First-principles data

| Compound | Space group | Case | Theory | Remark | Formation energy [eV per atom] | experiment |
|---|---|---|---|---|---|---|
| orthorhombic PtSi | Pnma | - | optB88-vdW | doubtful: it includes the strain energy of another functional's geometry | -0.6 | formation enthalpy = -120 kJ/mol (298.15 K) |
| BiSbTe3 | R3m | nanosheet, 1-layer | PET-MAD-S 1.6+D3(BJ) (machine-learned potential) | - | -0.2 | - |
| wolframite-type ScNbO4 | P2/c | - | MACE-MPA-0 (machine-learned potential) | - | -3.2 | - |
| Tl4HF3 | - | nanosheet | PET-MAD-S 1.6 (machine-learned potential) | - | -1.3 | - |
| In2Al5AsSb4P2 | Cm | - | DFT-LDA | doubtful: it includes the strain energy of another functional's geometry | -0.3 | - |
| 2H-SnS2 | P-3m1 | - | vdW-DF-cx | doubtful: it includes the strain energy of another functional's geometry | -0.5 | formation enthalpy = -167 kJ/mol (298 K) |
| Ta2WNb2MoC3N3 | Cm | - | WC | doubtful: it includes the strain energy of another functional's geometry | -0.8 | - |
| H4SnN2F2 | C2/m | - | SevenNet-l3i5+D3(BJ) (machine-learned potential) | - | -1.1 | - |